PBEsol gives Ta12IrRh3 (Fm-3) a density of states within about 0.4 eV of the Fermi energy of 0.638 states/eV per atom and a formation energy referenced to the Pm3̄n phases of Ta₃Ir and Ta₃Rh of 0.185 meV atom⁻¹. r2SCAN predicts that a Co(Cu) center in Cu₂Mg₂Ca (No. 139) (on 1 of 10 sublattice sites) has a density of states within about 0.4 eV of the Fermi energy of 0.482 states/eV per atom. rSCAN predicts that Sn₂Ru (No. 140) has a density of states within about 0.4 eV of the Fermi energy of 0.624 states/eV per atom. r2SCAN predicts that an As(Al) center in AlCo₂Si₂ (No. 164) (on 1 of 6 sublattice sites) has a density of states within about 0.4 eV of the Fermi energy of 0.255 states/eV per atom. HSE06 gives Ga₆Fe₆Mn (No. 71) a density of states within about 0.4 eV of the Fermi energy of 0.276 states/eV per atom, a spin polarization ratio near the Fermi energy of -40.49 % and a maximum spin magnetic moment on a single atom of 4.081 μ_B. PBEsol gives an As(P) center (next to 4 In) in AlIn₄P₄Sb (No. 119) (on 1 of 12 sublattice sites) a density of states within about 0.4 eV of the Fermi energy of 0.046 states/eV per atom. HSEsol gives a Ca(Yb) center in Ga₄YbMg (No. 187) (on 1 of 6 sublattice sites) (remark: doubtful) a density of states within about 0.4 eV of the Fermi energy of 0.162 states/eV per atom. r2SCAN predicts that Au₃Pd₅Rh (No. 44) has a density of states within about 0.4 eV of the Fermi energy of 1.061 states/eV per atom, a spin polarization ratio near the Fermi energy of -36.10 % and a maximum spin magnetic moment on a single atom of 1.240 μ_B. PBEsol predicts that Ni₂HfB₂ (No. 139) has a density of states within about 0.4 eV of the Fermi energy of 0.539 states/eV per atom. r2SCAN predicts that plutonium monoarsenide (No. 225) has a density of states within about 0.4 eV of the Fermi energy of 1.671 states/eV per atom, a spin polarization ratio near the Fermi energy of 98.81 % and a maximum spin magnetic moment on a single atom of 4.798 μ_B. As measured, it has an ordered moment of 0.75 μB (single crystal, for Pu, neutron diffraction). MGGAC gives Pt₈LaSr₃ (No. 8) a density of states within about 0.4 eV of the Fermi energy of 0.559 states/eV per atom. TM gives GaTiF₆ (No. 148) a density of states within about 0.4 eV of the Fermi energy of 0.362 states/eV per atom, a spin polarization ratio near the Fermi energy of 99.94 % and a maximum spin magnetic moment on a single atom of 0.891 μ_B. HSE06 predicts that a neutral V(Zn) center (site 3 of 5) in Zn₇IrSr₂ (No. 115) (30-atom supercell) has a density of states within about 0.4 eV of the Fermi energy of 0.405 states/eV per atom. r2SCAN predicts that a Sc(Ta) center (site 1 of 3) in ordered Ta₀.₇₅Nb₁.₂₅C (No. 156) (on 1 of 12 sublattice sites) has a density of states within about 0.4 eV of the Fermi energy of 0.381 states/eV per atom. r2SCAN gives a Ca(La) center (next to 4 La and 12 Pt) in Pt₈YLa₃ (No. 8) (on 1 of 9 sublattice sites) (remark: doubtful: the average over energy may be far from the value at the Fermi level itself, and can even change the other way) a density of states within about 0.4 eV of the Fermi energy of 0.483 states/eV per atom. PBEsol predicts that CrFr₂Se₂ (No. 72) has a density of states within about 0.4 eV of the Fermi energy of 0.481 states/eV per atom, a spin polarization ratio near the Fermi energy of 99.73 % and a maximum spin magnetic moment on a single atom of 3.458 μ_B. r2SCAN predicts that a Mg(Ti) center (site 2 of 4) in Al₆CuTi₇ (No. 10) (on 1 of 14 sublattice sites) has a density of states within about 0.4 eV of the Fermi energy of 0.811 states/eV per atom. HSE06 predicts that ordered Hf₀.₅Zr₀.₅Al₂ (No. 216) has a density of states within about 0.4 eV of the Fermi energy of 0.247 states/eV per atom. HSE06+D3(BJ) gives BiTa₄S₇ (No. 166) (dopants on mutually distant sites) a density of states within about 0.4 eV of the Fermi energy of 0.423 states/eV per atom. r2SCAN predicts that a Si(Ga) center (14-fold site) in Ga₃CoSc (No. 221) (on 1 of 18 sublattice sites) has a density of states within about 0.4 eV of the Fermi energy of 0.434 states/eV per atom. r²SCAN+SOC predicts that a neutral V(Nb) center (site 2 of 3) in Nb₃Hf₅CN₇ (No. 6) (32-atom supercell) has a density of states within about 0.4 eV of the Fermi energy of 0.272 states/eV per atom. r2SCAN gives a neutral Nbᵢ center in Nb₄Ba₃KO₁₂ (No. 123) (40-atom supercell) a density of states within about 0.4 eV of the Fermi energy of 0.284 states/eV per atom. PBEsol gives CoRhSr₂Si₂ (No. 115) a density of states within about 0.4 eV of the Fermi energy of 0.551 states/eV per atom. optB88-vdW gives Al₂₁Pt₈ (No. 88) a density of states within about 0.4 eV of the Fermi energy of 0.208 states/eV per atom.